Simulation summary

| crystal | space group | functional | mean atomic volume [Å³ per atom] | experiment |
|---|---|---|---|---|
| Ba2BiCoO5 | No. 57 | r²SCAN+U | 16.3 | - |
| P2O5 | No. 20 | r2SCAN | 14.0 | P2O5 (Pnma): volume = 11.69 Å³/atom (diffraction) |
| SbTe3 | R-3m | r²SCAN+rVV10 | 33.0 | - |
| Li11FeCr2Ti4O18 | C2/m | r²SCAN+U | 8.9 | - |
| NiPd2F6 | Pbca | r²SCAN+U | 11.7 | - |
| Zn3WO5 | No. 143 | r2SCAN | 12.1 | - |
| Ti2TaC | No. 12 | r2SCAN | 14.3 | - |
| AlPO4 | No. 82 | r²SCAN+rVV10 | 14.8 | volume = 12.94 Å³/atom (diffraction) |
| BaFeCoAs2 | No. 119 | r2SCAN | 20.8 | - |
| Ba3RuP3 | P1 | r2SCAN | 28.1 | - |
| CrIr2Ag | No. 12 | r2SCAN | 14.5 | - |
| Co3In | No. 129 | r2SCAN | 14.1 | - |